In2GaAlP4 (I-4) | HISS+SOC | theoretical energy band gap 2.57 eV [observed: Al0.25Ga0.25In0.5P (alloy, F-43m): band gap 2.25 eV (disordered alloy, at direct-indirect crossover composition)]
EuMn2Sb2 (P3m1) | HSE06 (remark: doubtful) | theoretical energy band gap 0.64 eV
CsMgBiBr6 (P312) | HSE06 | theoretical energy band gap 4.38 eV
ScZrRuCo (P4mm) | AM05 | theoretical energy band gap 0.00 eV
Ta2Fe (P-3m1), at 2.5 GPa | HSE06 | theoretical energy band gap 0.00 eV
Ba3SrC8 (C2), +5.4% shear strain between [100] and [010] | OFR2 | theoretical energy band gap 2.23 eV
Ta8Cu (I4/mmm) | HSE06 | theoretical energy band gap 0.00 eV
PdAuAgSn2 (P3m1) | r²SCAN+SOC | theoretical energy band gap 0.00 eV
CsYIn2I4Br2 (P1), -1% uniaxial strain along [001] | PBEsol | theoretical energy band gap 2.25 eV
CdHg2ZnTe4 (P-4m2), -1% biaxial strain in the (110) plane | evGW0@r²SCAN | theoretical energy band gap 0.76 eV
FeRu3Ga12 (Amm2) | LDA | theoretical energy band gap 0.29 eV
β-Sn (I41/amd), +0.5% uniaxial strain along [001] | HSE06 | theoretical energy band gap 0.00 eV [observed: unstrained Sn (I41/amd): band gap 0 eV (a metal, no gap)]
CsCl-type MnRh | GW (G0W0@PBEsol) | theoretical energy band gap 0.00 eV
InNiO2 (C2/m) | r2SCAN | theoretical energy band gap 0.00 eV
NaLuPo2 (R-3m), +1.6% uniaxial strain along [11-20] | DD-PBE0 | theoretical energy band gap 1.68 eV
InGa2PSb2 (P3m1) | PBEsol | theoretical energy band gap 0.00 eV
TiMo2Si2C5 (R3m), -2% biaxial strain in the (0001) plane | HSE06 | theoretical energy band gap 0.00 eV
Sr2Au2NiO2Se2 (I4/mmm) | r2SCAN | theoretical energy band gap 0.00 eV
MgGa2S4 (Cmcm) | r²SCAN0 | theoretical energy band gap 1.69 eV
BiInS2 (R3m) | B3PW91 (remark: doubtful: the step to a band edge, which was taken from another method's bands, may not hold here) | theoretical energy band gap 0.81 eV
HfZr2NbN4 (Pmmm) | GAM | theoretical energy band gap 0.00 eV
Ti2HgCl4 (C2/m) | HISS+SOC | theoretical energy band gap 0.56 eV
BaSrZn2SiGe (P3m1) | HSE06 | theoretical energy band gap 0.00 eV
Rb2AuCuTe2 (P-6m2) | r2SCAN | theoretical energy band gap 0.00 eV
Bi2O2Te (I4/mmm) | HSE06 | theoretical energy band gap 0.28 eV
CuAu-ordered CuInS2 (P-4m2) | HSE06 | theoretical energy band gap 1.25 eV [observed: CuInS2 (chalcopyrite, I-42d): band gap 1.55 eV (direct)]
BaAuZnIn (R3m) | HSE06 | theoretical energy band gap 0.00 eV
PtCuPSe2 (Cmc21), on the lattice of PtCuPS2 | HSE06 (remark: doubtful) | theoretical energy band gap 0.47 eV
LiIBr2 (R-3m) | HSE06 | theoretical energy band gap 1.74 eV
SiC (P-4m2) | HISS | theoretical energy band gap 0.00 eV [observed: SiC (phase not stated): band gap 3.0 eV (300 K, hexagonal polytype, c = 15.117 A)]
Pt3S5O (R3) | LDA | theoretical energy band gap 0.77 eV
MgInGa4O8 (F-43m) | PBEsol | theoretical energy band gap 0.00 eV